Computed values

Formula & Symmetry & System & experiment & Theory & Remark & Result \\
\hline
ZnPt2Co & Cmmm & - & - & r²SCAN & - & EFG asymmetry parameter η at the Co site 0.47; Vzz at the Pt nucleus 17.4 ×10²¹ V/m²; EFG asymmetry parameter η at the Pt site 0.02 \\
BaYCuTe2Se & Cmcm & interstitial H & - & HSE06 & further charges may be stable & (+/-) CTL above the VBM 0.70 eV; (+/-) CTL below the CBM 0.57 eV \\
NiAg2O2 & C2/m & - & Néel temperature = 56 K (by magnetic susceptibility, on a powder), Curie-Weiss temperature = -33 K (from a fit below 260 K, from the magnetic susceptibility, on a powder) & r²SCAN & - & Néel point 54 K; molecular-field ordering temperature 79 K; asymptotic Curie temperature 68 K \\
AuCo2Ti3 & P4/mmm & - & - & r²SCAN & - & Vzz at the Co nucleus 0.65 ×10²¹ V/m²; Co quadrupolar coupling magnitude 6.60 MHz; max. NQR freq. (Co) 1.41 MHz; Vzz at the Au nucleus -11.5 ×10²¹ V/m²; EFG asymmetry parameter η at the Au site 0.00 \\
TaIrSr2O6 & C2/m & recoil-free γ-ray resonance absorption by iridium-193 & - & r²SCAN & - & QS(Ir) -0.10 mm/s; Vzz at the Ir nucleus -0.67 ×10²¹ V/m²; EFG asymmetry parameter η at the Ir site 0.10 \\
Fe2Rb3H9 & P63/mmc & - & - & HSE06 & - & computed VBM–CBM gap 2.98 eV \\
PtIrO4 & P2/m & 193Ir Mössbauer spectrum & - & r²SCAN & - & QS(Ir) 2.31 mm/s; Vzz at the Ir nucleus 13.1 ×10²¹ V/m²; EFG asymmetry parameter η at the Ir site 0.98 \\
chalcopyrite CuBSe2 & - & Se vacancy & - & HSE06 & further charges may be stable & (2+/0) CTL above the VBM 0.20 eV; (2+/0) CTL below the CBM 2.19 eV; (0/-) CTL above the VBM 0.86 eV; (0/-) CTL below the CBM 1.53 eV; (-/2-) CTL above the VBM 1.45 eV; (-/2-) CTL below the CBM 0.94 eV \\
PtNi9Ge2 & P4/mmm & - & - & r2SCAN with spin–orbit coupling & - & magnetocrystalline anisotropy constant -7.31 MJ/m³; MCA energy -0.89 meV per magnetic atom \\
SrBr2 & Pnma & electrons & - & HSE06 with spin–orbit coupling & - & peak thermoelectric power factor per relaxation time at 600 K 12 ×10¹⁰ W/(m K² s); peak thermoelectric power factor per relaxation time at 900 K 24 ×10¹⁰ W/(m K² s) \\
Fm-3m Na2Se(111) on Pm-3m KMgH3(100) & - & - & - & r2SCAN+rVV10 & - & work of separation per unit area 0.56 J/m^2; dipole potential step across the interface -0.75 eV \\
Ni2IrCu & P4/mmm & - & - & r2SCAN with spin–orbit coupling & - & magnetocrystalline anisotropy constant -7.33 MJ/m³; MCA energy -0.72 meV per magnetic atom \\